First-principles data

GGA-PBEsol predicts that ScAlN₂ in I4₁/amd has a V/N of 9.9 A^3/atom.

PBE+D3(BJ) predicts that Ta₂W₂Se₇S in Cm (1 + 1 superlattice) (remark: doubtful) has a near-Fermi-level density of states (DOS, window half-width ≈ 0.4 eV) of 0.362 states/eV per atom.

GGA-PBEsol predicts that TaNbSb₄ in P2/c (2 + 2 superlattice) has a near-Fermi-level density of states (DOS, window half-width ≈ 0.4 eV) of 0.224 states/eV per atom.

r2SCAN+D4 predicts that a freestanding sheet of GaSe (gallium(II) selenide) has an ionisation energy of 6.14 eV.

LDA predicts that Sn₂Ge₂SSe₃ in Pm (2 + 2 superlattice) has a V/N of 23.1 A^3/atom.

GGA-PBE predicts that PdRuNi2Ge2Si2 in Pm (1 + 1 superlattice) has an incompressibility of 156 GPa.

GGA-PBEsol predicts that CsAgO in Cmcm has a V/N of 29.2 A^3/atom. In experiments on CsAgO (I4/m), the volume is 27.01 Å³/atom (diffraction).

r²SCAN predicts that CsRbAu2Te2 in Pmm2 (1 + 1 superlattice) has an orientationally averaged effective hole mass (harmonic average) of 0.369 m_e.

PBEsol+D3 gives a freestanding sheet of InGaSSe (two layers, parallel, Se over S) an electron affinity χ of 4.52 eV.

GGA-PBEsol predicts that CdHgO₂ in P4/nmm (2 + 2 superlattice) has a density of 10.58 g/cm^3, a mean nearest-neighbour (NN) spacing of 2.348 angstrom, a unit-cell edge length a of 3.343 angstrom, a lattice parameter c of 9.692 angstrom, an avg. distance from Cd to its 6 NNs of 2.362 angstrom and an avg. distance from Hg to its 6 NNs of 2.406 angstrom.

r2SCAN+D3(BJ) gives a freestanding sheet of TaS₂ (tantalum(IV) sulfide) a workfunction of 5.10 eV.

PBE0@PBE gives a freestanding sheet of WO₂ (tungsten(IV) oxide) (two layers, turned 180°, O over W) an electron affinity χ of 4.24 eV.

r²SCAN gives Ga₃SbAs₂ in P3m1 (remark: doubtful: it includes the strain energy of another functional's geometry) a formation energy from the elements of -0.34 eV atom⁻¹.

PET-OMAD-S (machine-learned potential) predicts that InSn in P4/mmm (3 + 3 superlattice) has a V/N of 26.0 A^3/atom.

GGA-PBE gives TiZrN2 in P-6m2 a V/N of 10.9 A^3/atom.

PET-OMat-S (machine-learned potential) predicts that Ga₂AlInN₂As₂ in P3m1 (1 + 1 superlattice) has a G_VRH of 30.34 GPa, a Hill Young's modulus EH of 80.29 GPa, a C11 of 99.52 GPa, a C12 of 51.99 GPa, a C13 of 56.58 GPa and a C33 of 176.3 GPa.

r²SCAN predicts that Nb₂CO in R3̄m has a near-Fermi-level density of states (DOS, window half-width ≈ 0.4 eV) of 0.298 states/eV per atom.

GGA-PBEsol gives InAl₂As₂Bi in P3m1 a near-Fermi-level density of states (DOS, window half-width ≈ 0.4 eV) of 0.217 states/eV per atom.

PET-OMAD-S (machine-learned potential) predicts that Zn₂SeS in P3m1 (2 + 2 superlattice) has a V/N of 20.8 A^3/atom.

GFN1-xTB (tight binding) gives In₂PAs in P4̄m2 a V/N of 27.2 A^3/atom.

GGA-PBEsol gives hexagonal close-packed titanium a near-Fermi-level density of states (DOS, window half-width ≈ 0.4 eV) of 1.206 states/eV per atom.

rev-vdW-DF2 gives a freestanding sheet of MoTe₂ (molybdenum(IV) telluride) (two layers, turned 180°, Te over a hollow) an ionisation energy of 5.08 eV.

SevenNet-l3i5 (machine-learned potential) gives YCu₂SiGe in I4mm an incompressibility of 106 GPa.

AM05 predicts that WMoSe₂S₂ in P3m1 (2 + 2 superlattice) (remark: doubtful: it includes the strain energy of another functional's geometry) has a formation energy from the elements of -0.73 eV atom⁻¹.